DFT results

| Crystal | Space group | Method | Remark | K0 [GPa] | experiment |
|---|---|---|---|---|---|
| α-Al2O3 | - | DFT (PBE) | - | 231 | bulk modulus = 253.5 GPa (295 K, Voigt-Reuss-Hill average of measured elastic constants) |
| TiTaAgAl3 | Amm2 | PET-MAD-S 1.6 (machine-learned potential) | - | 118 | - |
| VMn2AlO6 | R3 | PET-OMat-S (machine-learned potential) | not the ground state | 158 | - |
| CaZrSi2 | Amm2 | DFT (PBE) | - | 87 | - |